Computed values

formula	symmetry	method	cell volume per atom [Å3/atom]	lab value
AgAlTe2	P3m1, trigonal	r²SCAN	27	AgAlTe2 (I-42d): volume = 29.31 Å³/atom (diffraction)